WVGe2 [Pmm2] / PET-OMAD-S (machine-learned potential) (remark: without LO-TO splitting) / highest-frequency Γ mode without LO–TO splitting 341 1/cm
V<sub>3</sub>O<sub>4</sub> [#227] / MACE-MPA-0 (machine-learned potential) (remark: without LO-TO splitting) / highest-frequency Γ mode without LO–TO splitting 605 1/cm
1T-HfSe2 [P-3m1], -3% biaxial strain in the (0001) plane / CHGNet 0.3.0+D3(BJ) (machine-learned potential) (remark: without LO-TO splitting) / highest-frequency Γ mode without LO–TO splitting 196 1/cm
theta-TaN [P-6m2] / DFT (PBE) (remark: without LO-TO splitting) / highest-frequency Γ mode without LO–TO splitting 532 1/cm
MgGeNAs [#156], at the lattice parameters of MgGeNSb / DFT (PBEsol) (remark: without LO-TO splitting) / highest-frequency Γ mode without LO–TO splitting 652 1/cm
Al<sub>3</sub>In<sub>3</sub>N<sub>4</sub>Sb<sub>2</sub> [#156] / PET-OMAD-S (machine-learned potential) (remark: without LO-TO splitting) / highest-frequency Γ mode without LO–TO splitting 749 1/cm
YScLa<sub>2</sub>O<sub>6</sub> [#123] / MACE-MPA-0 (machine-learned potential) (remark: without LO-TO splitting) / highest-frequency Γ mode without LO–TO splitting 754 1/cm
Mg6SeTe5 [P3m1] / MACE-MPA-0 (machine-learned potential) (remark: without LO-TO splitting) / highest-frequency Γ mode without LO–TO splitting 275 1/cm
rock-salt PbTe [#225] / DFT (PBE) (remark: without LO-TO splitting) / highest-frequency Γ mode without LO–TO splitting 27 1/cm [experiment: highest zone-centre phonon 31.69 cm⁻¹ (300 K, zone-centre TO phonon)]
PtRu<sub>4</sub> [#139] / DFT (PBE) (remark: without LO-TO splitting) / highest-frequency Γ mode without LO–TO splitting 232 1/cm
AgF [Pm-3m] / DFT (PBEsol) (remark: without LO-TO splitting) / highest-frequency Γ mode without LO–TO splitting 154 1/cm [experiment: AgF (NaCl structure, Fm-3m): zone-centre TO phonon 5.1 THz]
Nb<sub>2</sub>LiKO<sub>6</sub> [#155] / SevenNet-0 (machine-learned potential) (remark: without LO-TO splitting) / highest-frequency Γ mode without LO–TO splitting 861 1/cm